Q: What does PBE give for the (001) surface of YInN2 in I41/amd (9.4 Å film)?
A: The surface energy per unit area is 0.96 J m-2.

Experimentally, bulk SiO2 (quartz, P3121) has a band gap of 9.0 eV (approximate).
Q: What does PBE give for the (001) surface of cristobalite SiO₂ in P4₁2₁2 (8.8 Å thick film)?
A: The theoretical band gap is 3.89 eV.

Task: estimate the HSE06@PBE result for the (001) surface of rock salt YN (9.7 Å thick film).
Answer: E_vac − E_CBM 2.54 eV

Task: estimate the PBE result for the (0001) surface of trigonal K₂O in P3̄ (13.6 Å thick film).
Answer: IP 1.67 eV

Q: What does rev-vdW-DF2 give for a sheet of SnPS3 in R-3 (2 layers)?
A: The theoretical band gap is 1.60 eV.

Task: estimate the PBEsol result for the (010) surface of orthorhombic ZnMg₂O₃ in Immm (6.3 Å thick film).
Answer: E_vac − E_CBM 2.61 eV

Task: estimate the PBEsol result for Ga5AlAs5Sb in P3m1 (remark: doubtful).
Answer: elastic stiffness c44 30.43 GPa, Hill-averaged Poisson ratio 0.310 and Vickers hardness predicted by an empirical model 4.285 GPa

Q: What does PET-OMat-S+D3(BJ) (machine-learned potential) give for monoclinic GaAl₃In₂N₆ in Cm?
A: The bulk modulus K is 167 GPa.

Task: estimate the PBE result for the (010) surface of BiSb3Se3Te3 in Cm (6.3 Å film).
Answer: work function φ 4.72 eV

Q: What does MACE-MPA-0+D3(BJ) (machine-learned potential) give for Pb substituting for In (site 3 of 3) in In3GaS4 in P3m1 (1 in 12)?
A: The ΔE_sub is 1.25 eV.

Task: estimate the PET-OMat-S (machine-learned potential) result for trigonal TaZr₂C₃ in P3̄m1.
Answer: atomic volume 12.4 Å^3/atom

When bulk YPO4 (I41/amd) is measured, the optical gap is 8.55 eV (powder, 7 K, exciton peak in VUV luminescence excitation spectrum).
Task: estimate the PBE0 result for the (110) surface of tetragonal YPO₄ (4.9 Å thick film).
Answer: theoretical minimum direct band gap 6.814 eV

Q: What does r2SCAN give for tin replacing antimony (next to 2 Al and 2 Ga) in orthorhombic ordered In₀.₄Ga₀.₂Al₀.₄Sb in Imm2 (20% Sn doping)?
A: The a-axis length is 4.388 Å, the b-axis lattice constant is 22.50 Å, the cell parameter along the c axis is 6.407 Å, the mean distance between the dopant and its 4 nearest neighbours is 2.697 Å and the relative change in mean atomic volume is 0.321 %.

Task: estimate the PBEsol result for a slab model of the (100) surface of ordered Mg₀.₅Zn₀.₅ (~8 Å slab cut parallel to {11-20} of the hexagonal parent structure, with In occupying the outermost Mg sites).
Answer: near-Fermi-level density of states (DOS, window half-width ≈ 0.2 eV) 0.342 states/eV per atom

Task: estimate the r²SCAN+D3(BJ) result for the (112̄0) surface of trigonal ordered Cd₀.₅Hg₀.₅S₀.₅Te₀.₅ in P3m1 (4.4 Å thick film) (remark: doubtful: it includes the strain energy of another functional's geometry).
Answer: surface energy per unit area 0.24 J m-2

Q: What does PBE give for tetragonal ordered KTa₀.₅Nb₀.₅O₃ in P4mm?
A: The a-axis length is 5.675 Å, the cell parameter along the c axis is 4.105 Å, the density ρ is 5.627 g/cm^3, the mean NN distance is 2.121 Å and the average nearest-neighbor distance around K (CN = 12) is 2.860 Å.

Task: estimate the PBE result for neutral hydrogen in an interstitial position in orthorhombic SnHfSi₂O₈ in Cmm2 (24-atom supercell, referenced to the pure elements).
Answer: ΔEf 1.57 eV

Q: What does PBE0 give for indium replacing silicon in rhombohedral HfSiC₂ in R3m (14.3% In doping) (remark: doubtful)?
A: The total magnetization of the cell is 0.248 μ_B and the largest single-site spin moment (m_max) is 0.013 μ_B.

Task: estimate the PBEsol result for the (110) surface of CuAu-type PtNi (7.6 Å thick film).
Answer: surface energy per unit area 2.42 J m-2

Task: estimate the SevenNet-0 (machine-learned potential) result for Cs2LiAgCl4 in P4mm (remark: doubtful: the cell and its end members may not have kept one structure).
Answer: enthalpy of mixing ΔH_mix from the P4/nmm end members CsAgCl₂ and CsLiCl₂ -1.989 meV per atom

Task: estimate the r2SCAN result for spherocobaltite (CoCO₃) (remark: not the ground state).
Answer: largest single-site spin moment (m_max) 2.713 μ_B

Task: estimate the PBE result for As substituting for S in a sheet of Ge4Se3S (1 in 4) (remark: doubtful).
Answer: total magnetization of the cell 0.500 μ_B and largest single-site spin moment (m_max) 0.037 μ_B

Q: What does PET-OMat-S (machine-learned potential) give for substitutional nickel in α-Fe (substituted fraction x = 1/32)?
A: The ΔE_sub is 0.10 eV.

Task: estimate the BLYP result for the (110) surface of orthorhombic NiPdCoMn in Pmm2 (6.3 Å thick film) (remark: doubtful: it includes the strain energy of another functional's geometry).
Answer: surface energy per unit area 1.26 J m-2

When the (110) surface of GaP (F-43m) is measured, the electron affinity is 3.45 eV (single crystal, (110) face, cleaved surface, approximate preliminary value, photoemission).
Q: What does PBE give for the (110) surface of zinc blende GaP (3.8 Å thick film)?
A: The E_vac − E_CBM is 3.71 eV.

Task: estimate the PBEsol result for orthorhombic SnNiAg₂ in Pmn2₁.
Answer: atomic volume 16.1 Å^3/atom

Task: estimate the PBE+D3(BJ) result for a free-standing 2D crystal of 1T-SnSe₂ (3 layers thick).
Answer: mean NN distance 2.726 Å, thickness excluding van der Waals radii 15.24 Å and mean interlayer d-spacing 6.027 Å

Task: estimate the LDA result for hexagonal Mg₂PCl in P6̄m2.
Answer: theoretical minimum direct band gap 0.988 eV

As measured, Ca3NAs (Pnma) has a volume of 21.45 Å³/atom (diffraction).
Q: What does PBE give for Ca3NAs in Pnma?
A: The atomic volume is 21.7 Å^3/atom.

Task: estimate the PBEsol result for iodine replacing chlorine in a sheet of YCl (substituted fraction x = 1/18).
Answer: work function φ 4.72 eV

Task: estimate the PBE+D3(BJ) result for a neutral bismuth monovacancy in tetragonal BiF₅ in I4/m (cell size N_atoms = 24).
Answer: mean outward relaxation of the nearest neighbours around the defect -0.395 Å and largest displacement magnitude among host-lattice atoms 2.225 Å

Measurements on SnMnNi2 (Fm-3m) find a = 6.052 Å (L2_1).
Task: estimate the PBEsol result for full-Heusler SnMnNi₂.
Answer: a-axis length 5.962 Å, density ρ 9.123 g/cm^3, mean NN distance 2.581 Å and shortest nearest-neighbor distance 2.581 Å